Computed values

## C14 ScOs2
rev-vdW-DF2 results
local spin moment on Os: 0.00 μ_B

## NaOsO3 (Pnma)
vdW-DF-cx results
local spin moment on Os: 0.67 μ_B
expt.: ordered moment 1 μB (perovskite, for Os)

## RbOs2O6 (Fd-3m)
PBE+D3 results
local spin moment on Os: 0.00 μ_B

## C14 YOs2
MS2 results
local spin moment on Os: 0.00 μ_B